Calculated properties

* BCaClN2Sr [Pnma]: r2SCAN+U, at the ground state's structure Ce(III) 5d level depth below EC (est.) 0.88 eV
* Au3Cu2K [P6/mmm]: r2SCAN+rVV10 volumetric mass density 11.19 g/cm3, energy relative to competing phases 57 meV/atom, cohesive energy of the solid 3.55 eV atom⁻¹, DOS at the Fermi level 0.26 per eV per atom
* IrMgO8SbSnZn [P21]: HSE06 hybrid DFT calculated energy band gap 1.80 eV
* Cl24Li6NaPb8 [P-1]: HSEsol cell volume per atom 25.9 Å³ per atom
* CuNiVO4 [P4122]: r2SCAN+U volumetric mass density 5.51 g/cm3, energy relative to competing phases 65 meV/atom, DOS at the Fermi level 0.04 per eV per atom
* Sc4Ti2Cu8Be12Zn3 [I4/mmm], (112) surface: r2SCAN meta-GGA surface energy σ 2.01 J/m²
* BeCuHgInTe4 [I-4]: HSE06 hybrid DFT calculated minimum direct band gap 1.43 eV, calculated E_gap with SO coupling 1.15 eV, volumetric mass density 6.39 g/cm3, energy relative to competing phases 12 meV/atom
* In2Mg [I4/mmm], (001) surface, slab: large: r2SCAN meta-GGA energy of chlorine adsorption with the regularized-restored SCAN (r²SCAN) functional -0.89 eV
* Cu3AsTe4 [I-42m]: r2SCAN+rVV10 compression modulus 60 GPa
* Al2C [R-3m]: r2SCAN meta-GGA compression modulus 130 GPa
* CuIn10LiRh8 [P4/m], (310) surface: r2SCAN+rVV10 work function Φ 4.54 eV
* BiCsLi2 [P63/mmc]: r2SCAN+rVV10 elongation of the Wulff shape 1, degree of flatness of the equilibrium particle shape 1.22, weighted surface energy γ̄ (Wulff shape) 0.36 J/m², E_form (5 nm NP) -0.515 eV atom⁻¹, Wadell sphericity of the Wulff polyhedron 0.93
* HfO6Sr2Ti [P21/c]: HSE06 hybrid DFT cell volume per atom 12.7 Å³ per atom
* A-lanthanum oxide: HSE06 hybrid DFT magnetization M 0.00 Bohr magnetons per atom
* Co2NaO4 [R-3m]: r2SCAN meta-GGA ΔHf -1.45 eV atom⁻¹
* AsPd3S3Se2 [P212121]: r2SCAN meta-GGA volumetric mass density 6.17 g/cm3, energy relative to competing phases 46 meV/atom, cohesive energy of the solid 3.55 eV atom⁻¹, DOS at the Fermi level 0.23 per eV per atom
* Cs2LiCeF6 [Fm-3m]: r2SCAN+U (remark: the magnetic order is undecided) magnetization M 0.10 Bohr magnetons per atom
* Nb3Sb2Te5 [I-43m]: r2SCAN+rVV10 volumetric mass density 8.06 g/cm3, energy relative to competing phases -22 meV/atom, cohesive energy of the solid 4.34 eV atom⁻¹
* InPtSn [F-43m], (110) surface: r2SCAN meta-GGA surface energy σ 0.90 J/m²
* Pt3Sc3Zr2 [P63/mcm]: r2SCAN meta-GGA (remark: the magnetic order is undecided) maximum magnetic moment on an individual atom 0.10 μB, magnetization 0.00 T, absolute value of the spin polarization at EF 0.00 %
* BiO6ScSn [P42nm]: r2SCAN+rVV10 magnetization M 0.00 Bohr magnetons per atom
* zinc thioaluminate [I-4]: r2SCAN meta-GGA cell volume per atom 20.8 Å³ per atom [experiment: ZnAl2S4 (Fd-3m): volume 17.88 Å³/atom (diffraction)]
* Ge3Pa4 [I-43d]: DFT (PBEsol) cell volume per atom 22.4 Å³ per atom
* AsCaMn2N [Cmcm]: r2SCAN meta-GGA ΔHf -0.87 eV atom⁻¹
* GeSr4Te2 [Pnma], neutral tellurium vacancy defect, Te-rich growth conditions: r2SCAN+rVV10 formation enthalpy 3.84 eV
* Li2Mg2SiSr2Te3 [P-3m1]: r2SCAN meta-GGA high-frequency dielectric constant ε∞ (r2SCAN) 7.06
* Be3HgTe4 [P63mc], (11-20) surface: r2SCAN meta-GGA surface energy σ 0.25 J/m²
* thorium titanate [P-31m], oxygen vacancy defect: r2SCAN, against HSE06's band edges O vacancy donor level below the CBM 0.94 eV, ionisation energy of the defect's deepest level with respect to the closer band edge 1.09 eV
* GaNaSe2 [I-42d]: HSE06 hybrid DFT calculated minimum direct band gap 2.81 eV, calculated E_gap with SO coupling 2.76 eV
* GaHfPd2 [P63/mmc], (11-21) surface: DFT (PBEsol) work function Φ 4.43 eV
* NaSc12Zr9S24 [P-62m]: r2SCAN+rVV10 compression modulus 72 GPa
* N2NaTa [P-62m]: HSE06 hybrid DFT calculated energy band gap 3.53 eV